Calculations on SnHfS4 [P-3m1, No. 164] (lattice parameters set to SnPtS4 values) with PBE+D3(BJ) yield a calculated band gap of 0.32 eV. With DFT-PBE, we obtain for Mn2ZnTe3 [P-3m1] (-1.5% uniaxial strain along [0001]) a calculated band gap of 0.00 eV. Calculations on SnZnS2 [P-6m2, No. 187] (under 1 GPa pressure) with HSE06@PBE yield a calculated band gap of 0.88 eV. Calculations on TaTiS3Te [P3m1] with optB88-vdW yield a calculated band gap of 0.00 eV. With hybrid DFT (HSE06), we obtain for cubic SrTiO3 [Pm-3m] (+1% uniaxial strain along [001]) a calculated band gap of 3.22 eV. In the lab, unstrained SrTiO3 (cubic perovskite, Pm-3m) shows a band gap of 3.2 eV. With B3PW91, we obtain for WMoS4 [P-6m2, No. 187] (biaxial ε∥ = +1.5%, (0001) plane) a calculated band gap of 1.58 eV. Experiment gives unstrained WMoS4 (alloy, P63/mmc) a band gap of 1.4 eV (photoluminescence at ambient conditions). Calculations on MgZnO2 [Pmn21] (-0.8% biaxial strain in the (001) plane) with GLLB-SC yield a calculated band gap of 3.99 eV. Experimentally, Mg0.5Zn0.5O (alloy) has a band gap of 4.5 eV (film, metastable solid solution). With DFT (r2SCAN), we obtain for InGaP2 [Cm] a calculated band gap of 1.09 eV. Measurements on InGaP2 (phase not stated) find a band gap of 1.8 eV. Calculations on Ca3Ti2SnO9 [Cm, No. 8] with HSEsol yield a calculated band gap of 4.44 eV. With HSE06@PBE, we obtain for Sn2GeSiO8 [Pm, No. 6] (biaxial ε∥ = -1.5%, (001) plane) a calculated band gap of 3.53 eV. With DFT (r2SCAN), we obtain for Ca2TiPbO6 [Amm2, No. 38] a calculated band gap of 1.39 eV. Calculations on TiMoN [I-4m2, No. 119] (under biaxial strain of +1.6% in the (001) plane, other dimensions fixed) with DFT-PBE yield a calculated band gap of 0.00 eV. With HSEsol, we obtain for PbSn4Te5 [I4/mmm, No. 139] (biaxial ε∥ = +3%, (100) plane) a calculated band gap of 0.18 eV. Calculations on ZrPCl [P3m1, No. 156] (biaxial ε∥ = -1.6%, (0001) plane) with GW (G0W0@PBE) yield a calculated band gap of 2.21 eV. With WC, we obtain for NbZrCrN3 [I4mm, No. 107] (remark: not the ground state) a calculated band gap of 0.00 eV. Calculations on WMoS2Te2 [P3m1, No. 156] with SCAN yield a calculated band gap of 0.28 eV. Calculations on WSe3 [P4/ncc, No. 130] with LAK yield a calculated band gap of 0.67 eV. With DFT (LDA), we obtain for CsNaCl2 [R-3m, No. 166] a calculated band gap of 4.52 eV. Calculations on Ga2Al2P3As [Amm2] (-2.4% uniaxial strain along [010]) with PBEsol+D3 yield a calculated band gap of 1.08 eV. With optB88-vdW, we obtain for CoPd [P-6m2, No. 187] a calculated band gap of 0.00 eV. When Pd0.5Co0.5 (alloy) is measured, the band gap is 0 eV (metallic, no gap). Calculations on Si5P6O25 [R-3, No. 148] (biaxial ε∥ = +1.2%, (0001) plane) with DFT-PBEsol yield a calculated band gap of 5.44 eV. With PBE+D3(BJ), we obtain for TaZrTe4 [P2/m] a calculated band gap of 0.00 eV. With WC, we obtain for Ti2AlN3 [P-3m1, No. 164] a calculated band gap of 0.00 eV. With HSE06@PBE, we obtain for HfPtS4 [P2/m, No. 10] (biaxial ε∥ = -1.5%, (100) plane) a calculated band gap of 1.35 eV.